We ran r²SCAN+rVV10 on KEu2Cl6 in P-31m and found that its Eu–Cl nearest-neighbor distance is 2.77 Å and its K–Cl nearest-neighbor distance is 3.11 Å.

When tetragonal CePt<sub>2</sub>AlSi in P4/nmm is calculated with r2SCAN, the net magnetic moment μ is 0.0 Bohr magnetons per atom.

When cubic Ti<sub>6</sub>PtAu in Pm-3 is calculated with r2SCAN, the N(E<sub>F</sub>) is 0.74 per eV per atom.

When C2H4N8O6 in P-1 is calculated with r²SCAN+rVV10, the electron density-of-states effective mass is 13 mₑ, the CB effective density of states at room temperature is 1.2e+21 per cm³, the energy separation between the two lowest conduction bands is 0.04 eV, the effective hole mass is 12 mₑ, the m*<sub>DOS</sub>,h is 12 mₑ and the effective density of states for holes at room temperature is 1.1e+21 per cm³.

When rhombohedral PdPtF<sub>6</sub> in R-3 is calculated with r2SCAN, the avg. Bader vol. (Pd) is 14.5 Å^3, the avg. Bader vol. (Pt) is 12.2 Å^3 and the avg. Bader vol. (F) is 13.0 Å^3.

Measurements on K3Ta3O6(BO3)2 (P-62m) find an optical gap of 4.2 eV (at an unstated temperature) and a band gap of 4.1 eV (powder, solid-state synthesis, later study). When hexagonal K<sub>3</sub>Ta<sub>3</sub>O<sub>6</sub>(BO<sub>3</sub>)<sub>2</sub> in P-62m is calculated with HSE06, the theoretical direct gap E<sub>g</sub>^dir is 4.39 eV, the bandgap calculated with spin–orbit coupling (SOC) is 4.21 eV and the theoretical lowest direct bandgap including spin-orbit interaction is 4.37 eV.

When FePd5P in P4/mmm is calculated with r2SCAN, the net magnetic moment μ is 0.0 Bohr magnetons per atom.

When Fe3Cr2Sb(PO4)6 in P1 is calculated with r²SCAN+U, the shear modulus G is 48.6 GPa, the Young's modulus of elasticity is 130 GPa, the ν is 0.34, the theoretical density is 3.59 g/cm³, the bulk modulus (K) is 132 GPa and the A^U is 0.59.

When orthorhombic CsTbHgSe<sub>3</sub> in Cmcm is calculated with r²SCAN+rVV10 (remark: 4f levels left out), the energy above the hull (EAH) is 0.0 meV atom⁻¹, the theoretical density is 6.53 g/cm³ and the E<sub>form</sub> (SOC) is -1.467 eV per atom.

We ran r2SCAN on Zr3Mn2Au in P4/mmm and found that its reflectance at a wavelength of 450 nm is 45 %, its reflectance at a wavelength of 550 nm is 54 %, its reflectance at a wavelength of 633 nm is 58 % and its reflectance at a wavelength of 650 nm is 58 %.

When monoclinic LiCaMgSiN<sub>3</sub> in C2/m is calculated with r2SCAN, the hole effective mass at 41 degrees from the direction perpendicular to the ab plane is 0.59 mₑ, the effective hole mass parallel to b is 1.3 mₑ and the m* of holes at 41° from the a-axis is 6.5 mₑ.

When orthorhombic MgRh<sub>6</sub>In<sub>5</sub> in Cmmm is calculated with r2SCAN, the average Bader charge of Mg is 1.61 e, the average Bader charge of Rh is -0.81 e and the average Bader charge of In is 0.65 e.